{"compound": "orthorhombic GeAs2S4", "space_group": "Pnma", "method": "DFT-PBE", "calculated Eg^dir [eV]": 0.872}
{"compound": "trigonal YGa2N3", "space_group": "P-3m1", "method": "DFT-PBE", "remark": "without LO-TO splitting", "maximum zone-center phonon frequency (no LO-TO splitting) [cm-1]": 598}
{"compound": "hcp Ir", "space_group": "P63/mmc", "method": "DFT (LDA)", "remark": "without LO-TO splitting", "maximum zone-center phonon frequency (no LO-TO splitting) [cm-1]": 210}
{"compound": "orthorhombic Ca2CdSb", "space_group": "Amm2", "method": "DFT-PBE", "density of states N(E) averaged over approximately EF ± 0.2 eV [states/eV per atom]": 0.288, "mean Fermi speed [10⁵ m/s]": 4.816}
{"compound": "tetragonal Ca3Hf3Al2C2", "space_group": "P-4m2", "system": "under uniaxial strain of -0.5% in the [110] direction", "method": "DFT-PBE", "calculated electronic band gap [eV]": 0.00}
{"compound": "trigonal W3ZrSSe7", "space_group": "P3m1", "method": "PBE+D3(BJ)", "theoretical density [g/cm3]": 8.295, "mean nearest-neighbour distance [angstrom]": 2.553, "lattice parameter a [angstrom]": 3.344, "cell parameter along the c axis [angstrom]": 25.37, "Zr-site bond length averaged over the 6 nearest neighbours [angstrom]": 2.638}
{"compound": "trigonal Cu2CdSnO4", "space_group": "P-3m1", "method": "DFT-HSE06", "calculated electronic band gap [eV]": 0.00}
{"compound": "vanadium dioxide(R)", "system": "(001)-plane biaxial strain: -1.2%", "method": "MACE-MPA-0 (machine-learned potential)", "remark": "doubtful: it relaxed to a cell whose proportions differ from the given one's by over 8%", "E(ε) − E(0) [meV per atom]": 2.664, "mean biaxial stress (tension positive) [GPa]": -3.541}
{"compound": "monoclinic Fe2Ni", "space_group": "C2/m", "system": "(001)-plane biaxial strain: +0.5%", "method": "MACE-MPA-0 (machine-learned potential)", "E(ε) − E(0) [meV per atom]": 0.254, "mean biaxial stress (tension positive) [GPa]": 0.691}
{"compound": "tetragonal Rb2Na2PBr", "space_group": "P4mm", "method": "DFT (LDA)", "single-crystal elastic constant C44 [GPa]": 6.31, "isotropic Poisson ratio (VRH)": 0.315, "longitudinal acoustic velocity (polycrystalline average) [km s⁻¹]": 3.283, "isotropic aggregate VS [km s⁻¹]": 1.707, "Debye temperature from elastic wave velocities [K]": 183.2}
{"compound": "HfPtSe4", "space_group": "C2/m", "method": "r²SCAN+rVV10", "shortest Se–neighbor distance in the first coordination shell [angstrom]": 2.543, "distance from selenium to the furthest atom in its first coordination sphere [angstrom]": 2.669}
{"compound": "orthorhombic AsTaO4", "space_group": "Cmmm", "method": "GLLB-SC", "hole effective mass mh* harmonically averaged over directions [m_e]": 1.766}
{"compound": "Ba2ScTaO6", "space_group": "Amm2", "method": "DFT-PBE", "lattice parameter a [angstrom]": 8.393, "b lattice parameter [angstrom]": 5.877, "cell parameter along the c axis [angstrom]": 5.888, "theoretical density [g/cm3]": 6.822, "mean nearest-neighbour distance [angstrom]": 2.166}
{"compound": "trigonal ordered Si0.5Ge0.25Sn0.25", "space_group": "P3m1", "system": "(0001)-plane biaxial strain: +1%", "method": "r²SCANh", "calculated electronic band gap [eV]": 0.00}
{"compound": "cubic LiCuMn4S8", "space_group": "F-43m", "system": "cell parameters taken from LiCuTi4S8", "method": "DFT-PBEsol", "magnetic moment per atom [Bohr magnetons per atom]": 0.73}
{"compound": "cubic tungsten(VI) oxide", "system": "(001)-plane biaxial strain: +1%", "method": "GW (G0W0 from PBEsol)", "calculated Eg^dir [eV]": 2.101, "lab value": "unstrained WO3 (P21/c): smallest direct gap = 3.5 eV (direct optical gap, photoelectrochemical)"}
{"compound": "trigonal HfZrNbS6", "space_group": "P3m1", "system": "(0001)-plane biaxial strain: -1.2%", "method": "PBE+D3(BJ)", "volume [Å³/atom]": 20.1}
{"compound": "high quartz (silicon dioxide)", "system": "(0001)-plane biaxial strain: +2%", "method": "GLLB-SC", "calculated Eg^dir [eV]": 9.725, "lab value": "unstrained SiO2 (P42/mnm): optical gap = 8.75 eV (single crystal, 290 K, optical absorption threshold)"}
{"compound": "rhombohedral ordered PbSe0.2Te0.8", "space_group": "R-3m", "method": "DFT-PBEsol", "volume [Å³/atom]": 32.4}
{"compound": "trigonal Ag2PbPI", "space_group": "P3m1", "method": "r²SCAN+rVV10", "calculated Eg^dir [eV]": 1.039}
{"compound": "orthorhombic EuZnSiSe4", "space_group": "Ama2", "system": "(010)-plane biaxial strain: -0.5%", "method": "DFT (LDA)", "magnetic moment per atom [Bohr magnetons per atom]": 1.00}
{"compound": "hexagonal GaS (gallium(II) sulfide)", "space_group": "P63mc", "system": "cell parameters taken from GaSe", "method": "rVV10", "calculated electronic band gap [eV]": 0.69, "lab value": "unstrained GaS (β): band gap = 2.5 eV (indirect)"}
{"compound": "tetragonal V2CN", "space_group": "P4/mmm", "system": "(110)-plane biaxial strain: -1.6%", "method": "DFT (LDA)", "frequency of the lowest Γ-point optical mode (negative values denote imaginary frequencies) [cm-1]": 188.9}
{"compound": "rhombohedral Cu2AsBr", "space_group": "R3m", "method": "DFT (LDA)", "calculated electronic band gap [eV]": 0.00}